When a (101̄1)-oriented surface of lonsdaleite (carbon) in P6₃/mmc (4.8 Å film, hydrogen-capped) is calculated with PBE, the E_vac − E_VBM is 3.9 eV.
We ran HSEsol on a (112̄0)-oriented surface of GaAlAsSb in P3m1 (8.5 Å film) and found that its E_vac − E_VBM is 5.5 eV.
We ran WC on a (110)-oriented surface of Sc₃In₂N₅ in C2/m (9.1 Å film) and found that its E_vac − E_VBM is 3.7 eV.
We ran r2SCAN on a (100)-oriented surface of Pb₅Se₄Te in C2/m (12.6 Å film) and found that its E_vac − E_VBM is 4.7 eV.
We ran PBEsol on a 2D sheet of romarchite (stannous oxide) (2 layers) and found that its E_vac − E_VBM is 4.6 eV. Measurements on SnO (P4/nmm) find an ionisation energy of 4.65 eV (film, p-type, measured in air, photoelectron spectroscopy in air).
We ran HSE06@PBE on a (101̄0)-oriented surface of wurtzite zinc(II) selenide in P6₃mc (13.8 Å film) and found that its E_vac − E_VBM is 6.3 eV. Measurements on ZnSe (F-43m) find an ionisation energy of 6.82 eV (vacuum-cleaved surface).
When the (100) surface of Y2ScInN4 in I-4m2 (7.2 Å film) is calculated with PBE, the E_vac − E_VBM is 3.7 eV.
When a (010)-oriented surface of TiGeO₄ in Cmmm (9.8 Å film) is calculated with PBE, the E_vac − E_VBM is 7.4 eV.
When a (001)-oriented surface of TiO₂ (titania) in Pnma (18.0 Å film) is calculated with PBEsol, the E_vac − E_VBM is 6.7 eV. When TiO2 (P42/mnm) is measured, the ionisation energy is 7.36 eV (single crystal, (001) face, photoelectron spectroscopy).
When a (112̄0)-oriented surface of AlH₃ (aluminium hydride) in R3̄c (8.8 Å film) is calculated with PBEsol, the E_vac − E_VBM is 6.4 eV.
We ran PBEsol on a (010)-oriented surface of In₃GaAlP₅ in Imm2 (8.1 Å film) and found that its E_vac − E_VBM is 5.3 eV.
When the (110) surface of zinc-blende CdSe in F-43m (6.6 Å film) is calculated with HSE06@PBE, the E_vac − E_VBM is 6.2 eV. When CdSe (phase not stated) is measured, the ionisation energy is 6.62 eV (single crystal, (110) face, 1x1 surface).
When a (112̄0)-oriented surface of Ge₅Si₂C in P3m1 (9.4 Å film) is calculated with PBEsol, the E_vac − E_VBM is 4.7 eV.
When a (110)-oriented surface of MgAgAs-type TiPtGe (10.5 Å film) is calculated with r2SCAN, the E_vac − E_VBM is 4.4 eV.
We ran rev-vdW-DF2 on a (001)-oriented surface of scheelite-type lead(II) tungstate (6.0 Å film) and found that its E_vac − E_VBM is 7.4 eV.
When a (010)-oriented surface of monoclinic KO₃Cl (5.6 Å film) is calculated with HSE06@PBE, the E_vac − E_VBM is 8.0 eV.
When the (100) surface of MgCdF4 in Cmmm (10.4 Å film) is calculated with PBEsol, the E_vac − E_VBM is 8.1 eV.
When a 2D sheet of SnGeS₂ in Pmc2₁ (1 layer) is calculated with rev-vdW-DF2 (remark: doubtful), the E_vac − E_VBM is 4.8 eV.
When a (010)-oriented surface of TeO₂ (tellurium(IV) oxide) in P2₁2₁2₁ (7.4 Å film) is calculated with PBEsol, the E_vac − E_VBM is 5.7 eV.
When a sheet of InGaSSe in R3m (1 layer) is calculated with PBE0@PBE (remark: doubtful), the E_vac − E_VBM is 7.2 eV.
When a 2D sheet of HfZrS₂Se₂ in Cm (1 layer) is calculated with PBE+D3(BJ), the E_vac − E_VBM is 5.7 eV.
When I replacing Br (IBr) in a sheet of AuBr (gold monobromide) (1 in 18) is calculated with PBEsol (remark: doubtful), the E_vac − E_VBM is 5.2 eV.
When a 2D sheet of GeH (germanium monohydride) in P3̄m1 (2 layers) is calculated with MS2, the E_vac − E_VBM is 5.1 eV.
We ran PBEsol on a (112̄0)-oriented surface of Sn₂SeTe in R3̄m (4.3 Å film) and found that its E_vac − E_VBM is 4.8 eV.
When a 2D sheet of AsSbCl₃I₃ in P3 (2 layers) is calculated with HSE06 (remark: doubtful), the E_vac − E_VBM is 7.4 eV.
We ran HSE06 on a (100)-oriented surface of SnSi₂Ge₃ in Pmn2₁ (6.1 Å film, hydrogen-capped) and found that its E_vac − E_VBM is 5.1 eV.
When a (001) film of Cu2S (about 8 Å thick) is calculated with r2SCAN, the E_vac − E_VBM is 4.7 eV.
We ran r2SCAN+rVV10 on a 2D sheet of TiSnS₄ in Cm (1 layer) and found that its E_vac − E_VBM is 6.6 eV.
We ran revPBE+D3(BJ) on a 2D sheet of BiSbSe₃ in C2/m (2 layers) and found that its E_vac − E_VBM is 5.3 eV.
We ran HSE06 on a sheet of gamma-InSe in R3m (3 layers) and found that its E_vac − E_VBM is 5.9 eV.
We ran LDA on a (010)-oriented surface of Cd₃HgTe₄ in Cm (11.5 Å film) and found that its E_vac − E_VBM is 5.4 eV.
When a (112̄0)-oriented surface of Zr₂Rh₂BiSb in R3m (9.0 Å film) is calculated with r2SCAN+rVV10, the E_vac − E_VBM is 4.1 eV.